Computed values

Task: estimate the PET-OMat-S (machine-learned potential) result for GdAuGe (P63/mmc).
Answer: bulk elastic modulus 79 GPa

Measurements on CdGeAs2 (I-42d) find a bulk modulus of 70 GPa.
Task: estimate the DFT-r2SCAN result for chalcopyrite CdGeAs2 (I-42d).
Answer: bulk elastic modulus 61 GPa

Measurements on NbO2 (I41/a) find a bulk modulus of 236 GPa (distorted rutile (alpha), single crystal, ultrasonic measurements).
Task: estimate the DFT-HSE06 result for α-NbO2 (I41/a).
Answer: bulk elastic modulus 243 GPa

Q: What does DFT-r2SCAN give for Heusler SnFe2Ti (Fm-3m)?
A: The bulk elastic modulus is 205 GPa.